Simulation summary

## cubic Ba2MgPd6 (space group Fm-3m, cubic)
r2SCAN results
shear modulus G: 9.7 GPa
E-modulus: 27.7 GPa

## CePd6O8 (space group Immm)
r2SCAN results
net magnetic moment μ: 0.00 Bohr magnetons per atom

## monoclinic GaS (space group P2/m, monoclinic)
r2SCAN results
V/N: 23.2 Å3/atom
expt.: GaS (P63/mmc): volume = 21.57 Å³/atom (diffraction)

## orthorhombic Pb3Sn2 (space group Cmcm, orthorhombic)
PBEsol results
shear modulus G: 9 GPa
E-modulus: 25 GPa